Simulation summary

ordered W0.5Mo0.5Se2 (P-6m2, no. 187) (+3% equibiaxial strain in (0001)) was studied in PET-MAD-S 1.6+D3(BJ) (machine-learned potential), where its lowest optical phonon frequency at Γ (imaginary shown as negative) equals 13.67 cm-1.
In2GaAs3 (P3m1, no. 156) was studied in PET-MAD-S 1.6 (machine-learned potential), where its Hill-averaged shear modulus GH equals 28.76 GPa, its aggregate Young's modulus Y (VRH) equals 73.93 GPa, its elastic stiffness coefficient c11 equals 99.19 GPa, its elastic stiffness coefficient c12 equals 38.34 GPa, its elastic stiffness coefficient c13 equals 31.66 GPa and its elastic stiffness coefficient c33 equals 114.8 GPa.
Within PBE, hexagonal lithium iodide is found to have a calculated band-gap energy of 4.38 eV. Measurements on LiI (P63mc) find an optical gap of 6.12 eV (film, exciton spectrum).
Within LDA, NbWTe4 (Cm) is found to have a density of states within about 0.2 eV of the Fermi energy of 0.550 states/eV per atom.
Within PBEsol, hafnium oxide (Pca21, no. 29) is found to have an average volume per atom of 11.1 Å3/atom. In the lab, HfO2 (P21/c) shows a volume of 11.53 Å³/atom (diffraction).
Within MACE-MPA-0 (machine-learned potential), TaTiN2 (P-6, no. 174) (-1.5% equibiaxial strain in (0001)) is found to have an average volume per atom of 10.5 Å3/atom.
ordered Ta0.25Nb0.75P (P3m1, no. 156) was studied in r2SCAN (remark: doubtful), where its density of states within about 0.2 eV of the Fermi energy equals 0.406 states/eV per atom.
Within SevenNet-l3i5 (machine-learned potential), Ti3V3C4Si2 (P3m1, no. 156) (remark: without LO-TO splitting) is found to have an ω_max(Γ) of 647 cm-1.
A two-dimensional crystal of tungsten disulfide was studied in HSE06, where its ionization potential equals 6.10 eV.
B20 MnSi (P213) was studied in PBEsol, where its magnetization M equals 0.46 μB per atom. In the lab, it shows a saturation moment per atom of 0.2 μB (cubic B20, single crystal, SQUID magnetometry).
theta-alumina was studied in PBEsol, where its lowest optical phonon frequency at Γ (imaginary shown as negative) equals 185.7 cm-1.
SnSi5C4Ge2 (P3m1, no. 156) (+0.5% equibiaxial strain in (10-10)) was studied in LDA, where its density of states within about 0.4 eV of the Fermi energy equals 0.159 states/eV per atom.
Within vdW-DF-cx, spinel zinc thioaluminate is found to have an average volume per atom of 18.2 Å3/atom. As measured, ZnAl2S4 (Fd-3m) has a volume of 17.88 Å³/atom (diffraction).
Within PBEsol, sodium lanthanum titanate (I-42m, no. 121) (-1.2% equibiaxial strain in (001)) is found to have a lattice parameter a of 5.340 Å, a cell parameter along the c axis of 7.865 Å, a mass per unit volume of 5.236 g cm⁻³, a mean nearest-neighbour (NN) spacing of 2.044 Å, a minimum first-shell coordination distance d_min of La of 2.450 Å and a distance from lanthanum to the furthest atom in its first coordination sphere of 2.670 Å.
Within LAK, TiWVC2 (R3m, no. 160) (+1.2% equibiaxial strain in (0001)) is found to have a calculated band-gap energy of 0.00 eV.
A two-dimensional crystal of InSbS3 was studied in revTPSS, where its calculated min. direct gap equals 1.969 eV.